Computed values

Crystal; Symmetry; Case; Theory; Remark; Result; observed
Mg₃HfTi₂Ir₃Al₃; Imm2; -; GW (G₀W₀@PBE); -; calculated E_g 1.46 eV; -
Nb₅Mo₃; P4/mmm; at a pressure of 1.5 GPa; HSE12s; -; electronic density of states near the Fermi level (within about 0.2 eV) 0.732 states/eV per atom; -
Rb3CdH5; I4/mcm; +2.4% biaxial strain in the (001) plane; DFT-HSE06; -; calculated min. direct gap 4.239 eV; -
V₂Cr₃; I4/mmm; under biaxial strain of -1% in the (110) plane; r²SCAN+rVV10; -; V/N 11.8 Å³ per atom; -
Sr2Pd2Mn2Si3Ge; C2; -; DFT-r2SCAN; doubtful; formation energy -0.62 eV/atom; -
TiRh₂In; Fm3̄m; -; DFT-HSE06; -; calculated E_g 0.00 eV; -
Mg₂Bi₃As; C2; -; WC; doubtful: it includes the strain energy of another functional's geometry; formation energy -0.12 eV/atom; -
Ta₈SiGe₃; P422; -; DFT-HSE06; -; "single-crystal elastic constant C33 306.9 GPa; single-crystal elastic constant C44 138.6 GPa; ν_VRH 0.288; longitudinal sound speed in the polycrystalline material 5.102 km s⁻¹; S-wave velocity of the polycrystalline material 2.783 km s⁻¹; Debye temperature Θ_D from the average sound velocity 362.8 K"; -
chalcopyrite ZnGeAs₂; -; -; DFT-r2SCAN; without LO-TO splitting; maximum zone-center phonon frequency (no LO-TO splitting) 272 cm-1; highest zone-centre phonon = 276 cm⁻¹ (room-temperature micro-Raman)
Cd₃HgSe₄; R3m; -; r²SCAN0; -; V/N 28.6 Å³ per atom; -
RuNiAgAl₂; I4mm; under biaxial strain of +1.5% in the (001) plane; DFT-PBEsol; -; V/N 13.6 Å³ per atom; -
Rb₂ZrF₄Cl₂; C2/m; -; DFT-r2SCAN; doubtful: two programs disagree under PBEsol; unit cell dimension a 12.39 Å; -
InCl₂Br; C2/m; applied [010]–[001] shear of +3%; r²SCAN+D3(BJ); without LO-TO splitting; maximum zone-center phonon frequency (no LO-TO splitting) 282 cm-1; -
Rb₂Ga₂SiGe; P6̄m2; -; DFT-PBEsol; -; formation energy -0.13 eV/atom; -
MgCd4SeS4; I-4; -; PBEsol+D3(BJ); doubtful: it includes the strain energy of another functional's geometry; MgCd₄S₅–MgCd₄Se₅ mixing energy (I4̄ endmembers as reference) -3.086 meV per atom; -
Nb₂SnSe₆; P3̄m1; -; r²SCAN+rVV10+SOC; -; electronic density of states near the Fermi level (within about 0.2 eV) 0.497 states/eV per atom; -
BeHgZnSe₃; Imm2; -; TASK; -; conduction-band effective mass 0.17 m_e; -
In4NAs2Sb; P3m1; -; DFT (LDA); doubtful: it includes the strain energy of another functional's geometry; formation energy 0.05 eV/atom; -
SrZrO₃; Pnma; -; SevenNet-0 (machine-learned potential); -; formation energy -3.28 eV/atom; formation enthalpy = -1778.2 kJ/mol, or -3.686 eV/atom (298 K)
SrPdMnSi2; F222; -; DFT-HSE06; -; total magnetic moment per atom 0.80 μB/atom; -
Ni₇Cu; Fm3̄m; -; DFT-r2SCAN; -; lowest ω_opt(Γ) (< 0 if imaginary) 143.4 cm-1; -
SrCa₃O₈; P2; -; DFT-r2SCAN; -; "harmonic mean of the directional hole effective masses 1.510 m_e; highest zone-center phonon frequency of the computed cell 890.4 cm-1; SrO₂–CaO₂ mixing energy (C2/c endmembers as reference) 12.11 meV per atom"; -
LaSi₂TaO₈; I4̄m2; -; SG4; -; calculated min. direct gap 3.202 eV; -
MgZn₄S₄Se; Imm2; -; DFT-PBEsol; -; "harmonic mean of the directional hole effective masses 0.435 m_e; G_Hill 28.77 GPa; aggregate Young's modulus Y (VRH) 76.07 GPa; ν_VRH 0.322; longitudinal sound speed in the polycrystalline material 5.232 km s⁻¹"; -